Compound	Space group	System	Functional	Result	expt.
CoHf4	Ibam, no. 72	-	PBEsol	unit-cell edge length a 5.823 Å; b lattice parameter 12.85 Å; c lattice constant 5.170 Å; crystal density 13.27 g/cm^3; mean distance to the closest neighbouring atom 2.649 Å	-
MnTe	P63/mmc	-	PBEsol	unit-cell edge length a 3.990 Å; crystal density 7.050 g/cm^3; mean distance to the closest neighbouring atom 2.782 Å; shortest Te–X distance (X in the first shell) 2.782 Å; longest Te–neighbour distance in the first coordination sphere 2.782 Å	a = 4.158 Å (NiAs type), density = 6.08 g/cm³ (α, NiAs type, 293 K, X-ray unit cell volume)
Ga3AlTeSe3	P3m1	+0.5% biaxial strain in the (0001) plane	HSE06+D3	unit-cell edge length a 3.857 Å; c lattice constant 33.23 Å; crystal density 4.661 g/cm^3; mean distance to the closest neighbouring atom 2.492 Å; shortest Al–X distance (X in the first shell) 2.474 Å; longest Al–neighbour distance in the first coordination sphere 2.607 Å	-
BiAu2AgBa4	R-3m, no. 166	-	r2SCAN	unit-cell edge length a 5.680 Å; c lattice constant 30.52 Å; crystal density 7.360 g/cm^3; mean distance to the closest neighbouring atom 3.429 Å	-
ZnPt2Ge2	P-3m1, no. 164	at 4 GPa	r2SCAN	unit-cell edge length a 4.285 Å; c lattice constant 5.137 Å; crystal density 12.21 g/cm^3; mean distance to the closest neighbouring atom 2.524 Å; shortest Pt–X distance (X in the first shell) 2.492 Å; longest Pt–neighbour distance in the first coordination sphere 2.653 Å	-
Al3Sr3Si2SbO14	P321, no. 150	+0.75% biaxial strain in the (0001) plane	HSE06	unit-cell edge length a 8.288 Å; c lattice constant 4.992 Å; crystal density 4.170 g/cm^3; mean distance to the closest neighbouring atom 1.812 Å; shortest Sb–X distance (X in the first shell) 1.977 Å; longest Sb–neighbour distance in the first coordination sphere 1.977 Å	-
Mo2In2C	P63/mmc	-	PBEsol	unit-cell edge length a 3.126 Å; c lattice constant 19.23 Å; crystal density 8.843 g/cm^3; mean distance to the closest neighbouring atom 2.393 Å	-
Co3Fe	P-6m2, no. 187	-	PBEsol	unit-cell edge length a 2.461 Å; c lattice constant 8.098 Å; crystal density 9.091 g/cm^3; mean distance to the closest neighbouring atom 2.447 Å	-
SnCa6SiO2	P4/mmm, no. 123	-	r2SCAN	unit-cell edge length a 6.744 Å; c lattice constant 4.763 Å; crystal density 3.214 g/cm^3; mean distance to the closest neighbouring atom 2.578 Å; shortest Si–X distance (X in the first shell) 3.344 Å; longest Si–neighbour distance in the first coordination sphere 3.372 Å	-
C7H9NO6S	P-1, no. 2	-	r²SCAN+D3(BJ)	unit-cell edge length a 5.101 Å; b lattice parameter 7.432 Å; c lattice constant 11.78 Å; crystal density 1.762 g/cm^3; mean distance to the closest neighbouring atom 1.161 Å; shortest S–X distance (X in the first shell) 1.448 Å	a = 5.206, b = 7.577, c = 11.837 Å (single crystal, 293 K, single-crystal X-ray diffraction, on the paper's own axes)
C16H11ClO	P1, no. 1	-	r²SCAN+D3(BJ)	unit-cell edge length a 3.826 Å; b lattice parameter 6.416 Å; c lattice constant 12.08 Å; crystal density 1.472 g/cm^3; mean distance to the closest neighbouring atom 1.168 Å; shortest O–X distance (X in the first shell) 1.226 Å	a = 3.865, b = 6.523, c = 12.17 Å (single crystal, 100 K, single-crystal X-ray diffraction, on the paper's own axes)
GaAl3P4	Pmm2	+1.5% biaxial strain in the (100) plane	PBEsol	unit-cell edge length a 3.832 Å; b lattice parameter 7.847 Å; c lattice constant 5.537 Å; crystal density 2.738 g/cm^3; mean distance to the closest neighbouring atom 2.374 Å; shortest Ga–X distance (X in the first shell) 2.370 Å	-